Calculated properties

rVV10 gives AlB2-type yttrium diboride (space group P6/mmm) a formation enthalpy of -0.53 eV atom⁻¹.
SCAN gives C40 CrSi2 (space group P6222) a formation enthalpy of -0.22 eV atom⁻¹. Measurements on it find a formation enthalpy of -23.1 kcal/mol (298 K).
r²SCAN predicts that orthorhombic zinc monoantimonide (space group Pbca) has a mean atomic volume of 24.5 Å³/atom. As measured, it has a volume of 24.41 Å³/atom (diffraction).
LAK predicts that Li3NiCoMnO6 (space group C2) (remark: without LO-TO splitting) has a highest phonon wavenumber at q = 0 (without LO–TO splitting) of 604 1/cm.
AM05 gives lithium perchlorate (space group Pnma) a mean atomic volume of 12.7 Å³/atom. Experiment gives it a volume of 11.91 Å³/atom (173 K, diffraction).
LAK gives LuNiC2 (space group Amm2) a mean atomic volume of 11.8 Å³/atom.
PBE0 predicts that Cs3Bi2Br9 (space group P-3m1) has a mean atomic volume of 41.2 Å³/atom. In the lab, it shows a volume of 38.79 Å³/atom (diffraction).
r2SCANh predicts that dicalcium cuprate (space group Immm) has a computed Eg (direct) of 2.88 eV.
PBE0 predicts that bismuth tetrathiophosphate (space group Ibca) has a mean atomic volume of 25.1 Å³/atom. In experiments on it, the volume is 24.13 Å³/atom (diffraction).
BLYP predicts that rutile magnesium difluoride has an ion-clamped dielectric constant of 1.99. In the lab, it shows an electronic permittivity of 1.91 (rutile).
HSE06+D3 predicts that TiB (space group Pnma) has a mean atomic volume of 10.0 Å³/atom. In experiments on it, the volume is 10.67 Å³/atom (diffraction).
SCAN gives CsCl-type ZrRu a net spin moment of 0.00 μB/atom.
G0W0 from r2SCAN gives spinel CdCr2S4 (space group Fd-3m) (on the r2SCAN structure) a computed Eg (direct) of 2.31 eV.
BLYP predicts that cubic cobalt diselenide (space group Pa-3) has a computed bandgap energy of 0.00 eV. When it is measured, the band gap is 0 eV (pyrite, a metal, no gap).
r2SCAN+D3 predicts that ZrSeS (space group P3m1) has a unit-cell parameter a of 3.728 Å and a cell length c of 6.014 Å.
HSE06 gives iseite (Mn2Mo3O8) a formation enthalpy of -1.99 eV atom⁻¹.
rVV10 gives NaCl-type strontium monosulfide a unit-cell parameter a of 6.050 Å. When it is measured, a = 6.02 Å (298 K).
PBE gives T′-neodymium copper oxide a formation enthalpy of -2.53 eV atom⁻¹.
BEEF-vdW predicts that TaNi3 (space group P2_1/m) has a spin moment at the Ni site of 0.00 μ_B.
optB86b-vdW predicts that C15 Laves phase CeIr2 has a unit-cell parameter a of 7.581 Å. As measured, it has a = 7.571 Å (C15 Cu2Mg type).
MS2 predicts that MgBr2 (space group P-3m1) has a formation enthalpy of -1.59 eV atom⁻¹. Measurements on it find a formation enthalpy of -524 kJ/mol (298 K).
r²SCAN predicts that rock-salt ZrC (space group Fm-3m) has a formation enthalpy of -1.00 eV atom⁻¹. Experimentally, ZrC (Fm-3m) has a formation enthalpy of -1.073 eV/atom (298 K).
PBE0 gives tetragonal scheelite bismuth vanadium tetraoxide a computed Eg (direct) of 4.21 eV.
BLYP gives SrMgSnSe4 (space group Fdd2) a unit-cell parameter a of 22.709 Å, a b-axis length of 22.848 Å and a cell length c of 13.798 Å. In experiments on it, a = 21.76, b = 21.858, c = 13.406 Å (293 K, diffraction, on the paper's own axes).